When Ti2VAu intermetallic in Ama2, orthorhombic is calculated with PET-OMAD-S (machine-learned potential), the bulk modulus B is 154 GPa.

We ran SevenNet-l3i5 (machine-learned potential) on LaCoNiGa5 intermetallic in Imm2, orthorhombic and found that its Voigt–Reuss–Hill shear modulus is 25.41 GPa, its Young's modulus (Voigt–Reuss–Hill average) is 69.81 GPa, its frequency of the highest optical mode at Γ in the computed cell is 289.6 1/cm, its mixing energy relative to LaCo2Ga5 and LaNi2Ga5 in the Immm structure is -3.886 meV/atom, its Poisson's ratio (Hill) is 0.373 and its polycrystalline longitudinal sound velocity is 4.138 km s⁻¹.

When stannite Cu2HgGeTe4 is calculated with DFT-r2SCAN, the lowest optical phonon frequency at Γ (imaginary shown as negative) is 36.27 1/cm.

When Nb2Pd intermetallic in I4/mcm, tetragonal ((001) plane strained biaxially by -2.4%) is calculated with DFT-HSE06 (remark: without LO-TO splitting), the highest phonon wavenumber at q = 0 (without LO–TO splitting) is 300 1/cm.

When Ti3Se2Te4 in P-3m1, trigonal is calculated with r2SCAN+D3(BJ), the bulk modulus B is 34 GPa.

Experiment gives Mn2CoGe (F-43m) a saturation moment per atom of 0.7475 μB (polycrystal, 5 K, SQUID). We ran WC on Mn2CoGe (manganese cobalt germanide) in F-43m, cubic (remark: doubtful) and found that its total magnetic moment per atom is 0.71 μB per atom.

When Sn4Zn2S3Se3 in P3m1 is calculated with DFT (LDA), the heat of formation is -0.37 eV atom⁻¹.

We ran DFT-r2SCAN on Sc2ZrZn in P4mm and found that its density of states within about 0.2 eV of the Fermi energy is 1.119 states/eV per atom, its ⟨v_F⟩ is 1.836 10⁵ m/s, its direction-averaged Drude plasma frequency is 2.571 eV, its ω_p (basal plane) is 2.806 eV, its ħω_p,c is 2.020 eV and its direction-averaged resistivity scaling figure of merit (ρ_0λ) is 20.35 10⁻¹⁶ Ω m².

We ran DFT-r2SCAN on AuInSn intermetallic in Pmn21, orthorhombic and found that its heat of formation is -0.14 eV atom⁻¹.

We ran HISS on HgZn2Sn2Te5 (mercury zinc tin telluride) in Imm2, orthorhombic (remark: doubtful: it relaxed to a cell whose proportions differ from the given one's by over 8%) and found that its volume is 29.7 A^3/atom.

When K3Br2ClF6 in C2/m, monoclinic is calculated with DFT-PBEsol, the volume is 23.0 A^3/atom.

We ran DFT-PBEsol on Ti3Cu intermetallic in Pm-3n, cubic (with the lattice vectors of Ti3Pd) and found that its electrical resistivity at 300 K is 55.4 uOhm cm.

When rubidium hexabromotitanate(IV) (Rb2TiBr6) in I4/m, tetragonal (with the lattice vectors of Rb2ZrBr6) is calculated with DFT-HSE06, the calculated E_g is 2.68 eV.

When Ti2PtRe intermetallic in P4/mmm, tetragonal is calculated with MS-PBEl, the density of states within about 0.2 eV of the Fermi energy is 0.575 states/eV per atom and the ⟨v_F⟩ is 3.978 10⁵ m/s.

When CuAgZnSiSe4 in I-4 is calculated with HISS+SOC (remark: without LO-TO splitting), the highest phonon wavenumber at q = 0 (without LO–TO splitting) is 432 1/cm.

We ran DFT-r2SCAN on Zr3ScAg4Ga4 intermetallic in C2/m, monoclinic and found that its density of states within about 0.4 eV of the Fermi energy is 0.631 states/eV per atom, its frequency of the highest optical mode at Γ in the computed cell is 235.4 1/cm and its mixing energy relative to ScAgGa and ZrAgGa in the P63/mmc structure is -1.684 meV/atom.

When TiZrPbSe6 (titanium zirconium lead selenide) in R3, rhombohedral is calculated with r2SCAN+rVV10, the density is 6.017 g cm⁻³, the mean distance to the closest neighbouring atom is 2.617 Å, the a is 6.624 Å, the unit-cell edge length c is 17.87 Å and the mean bond length between the Pb site and its 6 nearest neighbours is 2.881 Å.

We ran DFT-HSE06 on Pb2ClF5 in I4mm and found that its volume is 24.7 A^3/atom.

We ran DFT-r2SCAN on scandium(III) telluride (Sc2Te3) in C2/c, monoclinic (under 6 GPa pressure) and found that its lowest optical phonon frequency at Γ (imaginary shown as negative) is 46.84 1/cm.

When Na2Te5 (sodium telluride) in C2/m, monoclinic is calculated with DFT-PBEsol, the volume is 32.3 A^3/atom.

When Ru3NiSi2 (ruthenium nickel silicide) in P-4m2, tetragonal is calculated with PET-OMat-S (machine-learned potential), the bulk modulus B is 203 GPa.

When LaNiZn4 intermetallic in P-6m2, hexagonal is calculated with OFR2, the heat of formation is -0.35 eV atom⁻¹.

Measurements on BaSe (Fm-3m) find a volume of 35.94 Å³/atom (diffraction). When B1 barium selenide is calculated with DFT-PBEsol, the volume is 35.1 A^3/atom.

When SrNb2Pt2 intermetallic in I4/mmm, tetragonal is calculated with DFT-PBEsol, the lowest optical phonon frequency at Γ (imaginary shown as negative) is 55.13 1/cm.

When B5PAsSb3 in R3m, rhombohedral ((10-10) plane strained biaxially by +1.5%) is calculated with B3LYP, the calculated E_g is 1.63 eV.

We ran r2SCAN+SOC on TaPdGe2 (tantalum palladium germanide) in P4/nmm, tetragonal (with the lattice vectors of TaCuGe2) and found that its density of states within about 0.2 eV of the Fermi energy is 0.458 states/eV per atom.

We ran Stillinger-Weber (force field) on ordered Cd0.5Zn0.5Te in Pmc21, orthorhombic and found that its volume is 31.1 A^3/atom.

We ran r2SCAN+D3(BJ) on ordered W0.5Mo0.5S2 in P-6m2, hexagonal (-3% [11-20] uniaxial strain) and found that its volume is 17.6 A^3/atom.

We ran HSE12 on strontium hexafluorotitanate (SrTiF6) in Fm-3m, cubic (with the lattice vectors of SrSnF6) and found that its calculated E_g is 7.67 eV.

We ran DFT-r2SCAN on Hf3Ge3N8 in R-3m, rhombohedral ((11-20) plane strained biaxially by +3%, remaining dimensions unchanged) and found that its mean distance to the closest neighbouring atom is 2.060 Å, its shortest bond length from Hf to its first coordination sphere is 2.035 Å and its maximum distance from Hf to its first-shell neighbors is 2.242 Å.

We ran RS-DDH+SOC on MgIn2Se4 in P-42m and found that its calculated smallest valence-to-conduction band gap at the same k-point is 2.135 eV.

When Cu6InSn intermetallic in P-6m2, hexagonal is calculated with DFT-HSE06, the calculated E_g is 0.00 eV.